Calculations on SrNbO3 (space group Imma) with PBE yield a mass density of 5.687 g/cc, an average nearest-neighbour interatomic distance of 2.162 Å, an a-axis lattice constant of 5.733 Å, a b of 8.095 Å, a lattice parameter c of 5.751 Å and a ⟨dNN⟩ (Nb site, 6-fold coordination) of 2.036 Å.
With PBEsol, we obtain for CaCd2As2 (space group P-3m1) a mass density of 5.845 g/cc, an average nearest-neighbour interatomic distance of 2.762 Å, an a-axis lattice constant of 4.379 Å, a lattice parameter c of 7.095 Å and a ⟨dNN⟩ (Ca site, 6-fold coordination) of 3.027 Å. Experiment gives it a density of 5.74 g/cm³ (CaAl2Si2 type, X-ray density, X-ray diffraction) and a = 4.391, c = 7.184 Å.
With r2SCAN, we obtain for Ga4Cl7 (space group R-3m) a mass density of 2.944 g/cc, an average nearest-neighbour interatomic distance of 2.412 Å, an a-axis lattice constant of 6.930 Å, a lattice parameter c of 42.89 Å and a mean first-shell distance at the Cl site of 2.263 Å.
Calculations on cinnabar-type CdTe with PBE yield a mass density of 6.176 g/cc, an average nearest-neighbour interatomic distance of 2.892 Å, an a-axis lattice constant of 4.619 Å, a lattice parameter c of 10.48 Å and a ⟨dNN⟩ (Cd site, 2-fold coordination) of 2.892 Å. When CdTe (F-43m) is measured, the density is 5.85 g/cm³ (polycrystal, hot-pressed).
With PBE, we obtain for Ag3NbO4 (space group C2/c) a mass density of 6.136 g/cc, an average nearest-neighbour interatomic distance of 1.983 Å, an a-axis lattice constant of 10.63 Å, a b of 5.105 Å, a lattice parameter c of 10.78 Å and a conventional unit cell angle β of 117.3 deg.
With PBEsol, we obtain for SnTiO4 (space group F-43m) a mass density of 2.402 g/cc, an a-axis lattice constant of 8.607 Å and a ⟨dNN⟩ (Sn site, 4-fold coordination) of 1.930 Å.
With PBE, we obtain for MnFe2Co9 (space group P4/mmm) a mass density of 8.674 g/cc, an average nearest-neighbour interatomic distance of 2.495 Å, an a-axis lattice constant of 3.544 Å, a lattice parameter c of 10.62 Å and a ⟨dNN⟩ (Co site, 12-fold coordination) of 2.505 Å.
Calculations on BaNi2GeSi (space group I4mm) with PBE yield a mass density of 5.820 g/cc, an average nearest-neighbour interatomic distance of 2.542 Å, an a-axis lattice constant of 4.189 Å, a lattice parameter c of 11.56 Å and a ⟨dNN⟩ (Si site, 4-fold coordination) of 2.284 Å.